[DFT-LDA] (110)-oriented thorium silicate surface (space group I41/amd), 12.6 Å film: E_vac − E_VBM = 7.33 eV
[DFT (PBE)] LuZrPt3Au (space group Cm): Au–neighbour distance averaged over the 10 closest atoms = 2.921 Å, Pt–neighbour distance averaged over the 10 closest atoms = 2.932 Å
[MACE-MPA-0 (machine-learned potential)] Si2 Tc2 Th1 (space group I4/mmm), germanium atom occupying a silicon lattice site (Ge(Si)), under +1.6% of biaxial strain in the (001) plane (on the ordered crystal's own axes), 1 in 10: substitution energy = 0.60 eV
[PET-OMat-S (machine-learned potential)] ordered CdS0.5Se0.5 (space group R3m), phosphorus atom occupying a selenium lattice site (P(Se)), 1 in 7: substitution energy = 1.81 eV
[PET-OMAD-S (machine-learned potential)] As2 Ga2 In1 P1 (space group I-4m2): formation energy from the elements = -0.27 eV atom⁻¹
[r2SCAN meta-GGA] (11-20)-oriented C2 Si2 Sn1 Ta1 surface (space group P3m1), 9.3 Å film: near-Fermi-level density of states (DOS, window half-width ≈ 0.2 eV) = 0.244 states/eV per atom
[SevenNet-l3i5 (machine-learned potential)] (11-20)-oriented ordered InP0.5Sb0.5 surface (space group R-3m), 4.0 Å film: surface energy per unit area = 0.33 J/m²
[r2SCAN meta-GGA] Nb1 O4 Ti1 (space group Cmmm): unit cell dimension a = 6.636 Å, unit-cell parameter b = 6.772 Å, cell parameter along the c axis = 2.972 Å, D_calc = 5.091 g/cm^3, average distance from each atom to its closest neighbor = 1.987 Å, shortest interatomic distance = 1.978 Å
[r2SCAN meta-GGA] MgZn2Te3 (space group Imm2), (100) surface, 8.7 Å film: surface energy per unit area = 0.32 J/m²
[DFT (PBE)] (010)-oriented M-yttrium niobate surface, 11.1 Å film: theoretical band gap Eg = 3.45 eV; vs measured: bulk YNbO4 (C2/c): band gap = 4.1 eV
[HSE06 hybrid DFT] (010)-oriented chromium(II) fluoride surface (space group P21/c), 9.3 Å film: E_vac − E_VBM = 4.80 eV
[HSE06@PBE] S6 Sn2 Zr1, 2D slab: theoretical band gap Eg = 1.97 eV
[r2SCAN meta-GGA] As1 Cd1 Cl1 Mg1 (space group P3m1): theoretical band gap Eg = 0.00 eV
[PBE+D4] (100)-oriented Au3 Bi1 surface (space group Pmmn), 7.0 Å film: theoretical band gap Eg = 0.00 eV
[HSEsol] Ge1 S2 Sb2 Te2 (space group R3m), 2D slab, 1 layer (remark: doubtful: the step to a band edge, which was taken from another method's bands, may not hold here): theoretical direct gap Eg,dir = 0.418 eV
[r2SCAN meta-GGA] Ge3 La1 Rh1 (space group Fmm2), neutral antisite germanium on the rhodium sublattice (Ge(Rh)), under +1.2% of biaxial strain in the (110) plane (on the ordered crystal's own axes), 25-atom cell: near-Fermi-level density of states (DOS, window half-width ≈ 0.4 eV) = 0.306 states/eV per atom
[DFT (PBEsol)] (11-20)-oriented Ag2 Bi1 Li4 Pb1 surface (space group R3m), 9.4 Å film: surface energy per unit area = 0.61 J/m²
[DFT (PBEsol)] Pt1 Si2 Zr1 (space group Pmn21): unit cell dimension a = 4.065 Å, unit-cell parameter b = 5.748 Å, cell parameter along the c axis = 5.292 Å, D_calc = 9.197 g/cm^3, average distance from each atom to its closest neighbor = 2.572 Å, shortest interatomic distance = 2.504 Å
[DFT (PBE)] ordered Zr0.5Ti0.5N (space group Pmmn): unit cell dimension a = 3.130 Å, unit-cell parameter b = 4.455 Å, cell parameter along the c axis = 6.265 Å
[DFT (PBE)] LuCoMnSi2 (space group I-4m2): unit cell dimension a = 3.862 Å, cell parameter along the c axis = 9.892 Å, D_calc = 7.766 g/cm^3, average distance from each atom to its closest neighbor = 2.442 Å, shortest interatomic distance = 2.306 Å
[DFT (PBE)] hawleyite (cadmium sulfide), (110)-oriented surface, 4.1 Å film: average distance from each atom to its closest neighbor = 2.481 Å, height difference between the highest and lowest nuclei in the film = 2.433 Å, shortest interatomic distance = 2.481 Å
[DFT (PBE)] (10-10)-oriented wurtzite gallium nitride surface, 8.4 Å film: CBM depth below vacuum = 4.15 eV; vs measured: electron affinity = 4.06 eV ((10-10) face, scanning tunnelling spectroscopy in vacuum)
[r2SCAN+SOC] (111)-oriented palladium surface (space group Fm-3m), 17.9 Å film: near-Fermi-level density of states (DOS, window half-width ≈ 0.2 eV) = 2.010 states/eV per atom
[r2SCAN meta-GGA] (010)-oriented gamma-aluminum hydride surface, 3.7 Å film: theoretical direct gap Eg,dir = 3.848 eV; vs measured: bulk AlH3 (R-3c): optical gap = 3.72 eV (powder, UV-vis diffuse reflectance absorption edge)